With r²SCAN+rVV10, we obtain for SnGe2As4 (space group P-42m) an electron mass m* in the basal (ab) plane of 0.21 m0 and a m_e* along c of 0.30 m0.

Experiment gives BaAg2Ge2 (I4/mmm) a volume of 22.42 Å³/atom (diffraction). Calculations on BaAg2Ge2 (space group I4/mmm) with r²SCAN yield an average volume per atom of 23 Å³/atom.

With r²SCAN, we obtain for Cr3Si-type Mo3Pt an intensity reflection coefficient at 450 nm of 67 %, an intensity reflection coefficient at 550 nm of 69 %, an intensity reflection coefficient at 633 nm of 69 % and an intensity reflection coefficient at 650 nm of 69 %.

With r²SCAN, we obtain for RuRh2Pt (space group I-4m2) an intensity reflection coefficient at 450 nm of 77 %, an intensity reflection coefficient at 550 nm of 78 %, an intensity reflection coefficient at 633 nm of 78 % and an intensity reflection coefficient at 650 nm of 79 %.

With r²SCAN+rVV10 shifted to the HSE06 gap, we obtain for Bi3AsS6 (space group P2_1/m) a calculated absorption onset relative to the band gap of 0.31 eV, a direct-transition absorption onset at α = 10 × 10⁴ cm⁻¹ of 1.99 eV, a direct absorption coefficient at 589 nm of 8.8 per μm and a η_max of an ideal 0.5 μm thick solar cell (direct transitions only) of 24.6 %.

With r²SCAN, we obtain for Rh5IrZn4 (space group P4/mmm) a n(Rh 4d) per atom summed over filled states of 8.6, a normalized first moment of the occupied Rh 4d projected density of states about E_F of -2.34 eV, a n(Ir 5d) per atom summed over filled states of 7.8, a normalized first moment of the occupied Ir 5d projected density of states about E_F of -3.45 eV, a n(Zn 3d) per atom summed over filled states of 10 and a normalized first moment of the occupied Zn 3d projected density of states about E_F of -6.92 eV.

Calculations on CuPd2PtO6 (space group Cmmm) with r²SCAN yield a Cu atomic magnetic moment μ(Cu) of 0.60 μ_B, a Pd atomic magnetic moment μ(Pd) of -0.03 μ_B and a Pt atomic magnetic moment μ(Pt) of 0.04 μ_B.

Calculations on KMg(SO4)2 (space group P-1) with r²SCAN yield a calculated VBM–CBM gap of 0.3 eV.

With r²SCAN+U, we obtain for Fr2NpO4 (space group I4/mmm) a distance between the nearest neptunium and oxygen atoms of 1.89 Å and a distance between the nearest francium and oxygen atoms of 3.15 Å.

With r²SCAN, we obtain for LiAuC2 (space group P-6m2) a splitting of the top two valence bands of 0.00 eV.

With r²SCAN, we obtain for Y4B3C4 (space group P-1) an elastic stiffness C24 of 7.7 GPa, an elastic stiffness C25 of -1.9 GPa, an elastic stiffness C26 of 2.1 GPa, an elastic stiffness C34 of -12.1 GPa, an elastic stiffness C35 of 18.3 GPa and an elastic stiffness C36 of -8.7 GPa.

With r²SCAN+U, we obtain for UAm3O7 (space group Cmcm) a magnitude of m_s(U) with SOC of 0.90 μ_B and a spin contribution to the total magnetic moment with SOC of 18.44 μB per formula unit.

With r²SCAN, we obtain for SrMgNi4 (space group F-43m) an ε_1 at 633 nm of -8.1 and an ε″(633 nm) of 17.

With r²SCAN, we obtain for CaLa2Sc (space group R-3m) a modulus of the lanthanum nuclear quadrupole coupling e²Qq/h of 36.2 MHz, a highest NQR transition frequency for La of 7.76 MHz, a zz component of the Sc electric-field-gradient tensor in its principal axis system of 1.21 ×10²¹ V/m², a scandium electric field gradient (EFG) asymmetry parameter of 0.00, a modulus of the scandium nuclear quadrupole coupling e²Qq/h of 6.42 MHz and a highest NQR transition frequency for Sc of 1.38 MHz.

With r²SCAN, we obtain for Sr2Au3ZnSn4 (space group P-4m2) an intensity reflection coefficient at 450 nm of 50 %, an intensity reflection coefficient at 550 nm of 53 %, an intensity reflection coefficient at 633 nm of 51 % and an intensity reflection coefficient at 650 nm of 50 %.

With r²SCAN, we obtain for CoPdPtAu (space group P4mm) a density of electronic states at ε_F of 0.54 per eV per atom.

With r²SCAN+rVV10, we obtain for Y10IrSb5 (space group Pmc2_1) a spin contribution to the total magnetic moment with SOC of 2.26 μB per formula unit.

Calculations on K7O2BrCl2 (space group I4/mmm) with r²SCAN+rVV10 yield an average volume per atom of 28 Å³/atom.

Calculations on Ba2AgBiO6 (space group C2/m) with r²SCAN yield a n(Bi 6p) per atom summed over filled states of 1.1, a mean energy of the filled bismuth 6p states measured from the valence band edge of -3.81 eV, a n(O 2p) per atom summed over filled states of 5.1 and a mean energy of the filled oxygen 2p states measured from the valence band edge of -1.65 eV.

With r²SCAN+rVV10, we obtain for CsPbYCl6 (space group P312) an electron band mass of 3.30 m0.

With r²SCAN, we obtain for Cr6GaAl (space group Pm-3) a shortest Cr–Cr distance of 2.43 Å, a distance between the nearest chromium and aluminum atoms of 2.72 Å and a distance between the nearest chromium and gallium atoms of 2.72 Å.

Calculations on Ca2FeH6 (space group Fm-3m) with r²SCAN yield an average volume per atom of 9 Å³/atom.

Calculations on ZrCuSi (space group P4/nmm) with r²SCAN yield an average atomic basin volume of zirconium from Bader analysis of 15.1 Å3, an average atomic basin volume of copper from Bader analysis of 12.7 Å3 and an average atomic basin volume of silicon from Bader analysis of 18.9 Å3.

With r²SCAN, we obtain for MnFeIrSi (space group F-43m) a reflectance dip wavelength of 620 nm and a minimum reflectance of the dip of 45 %.